ZrPtGa [P63/mmc]; hybrid DFT (HSE06); volume: 17.1 Å³/atom
AgIn [No. 12]; DFT (PBEsol); volume: 20.2 Å³/atom
calcite CaCO3 [No. 167]; MS0; volume: 12.5 Å³/atom [experimental value: volume 12.29 Å³/atom (298 K, diffraction)]
AuAsTe4 [No. 12], uniaxial strain ∥ [100]: +0.75%; hybrid DFT (HSE06); volume: 26.5 Å³/atom
rock-salt InAs; DFT (PBEsol); volume: 22.5 Å³/atom [experimental value: InAs (F-43m): volume 27.79 Å³/atom (diffraction)]
TiGe2 [I4/mmm]; hybrid DFT (HSE06); volume: 15.9 Å³/atom [experimental value: TiGe2 (Fddd): volume 15.97 Å³/atom (diffraction)]
LiCuGa2Se4 [No. 82], uniaxial strain ∥ [110]: +0.75%; DFT (r2SCAN); volume: 22.5 Å³/atom
Mg2RuAl [No. 194]; vdW-DF2; volume: 18.5 Å³/atom
ReSi [No. 198]; DFT (r2SCAN); volume: 13.6 Å³/atom [experimental value: volume 13.61 Å³/atom (diffraction)]
InAuAs2 [No. 10]; PET-OMat-S (machine-learned potential); volume: 23.3 Å³/atom
HfSnPtSe6 [No. 146], at 4.5 GPa; HSE06+D3(BJ); volume: 21.3 Å³/atom
RuAl2 [Fddd], -2% biaxial strain in the (001) plane; N12-SX; volume: 13.2 Å³/atom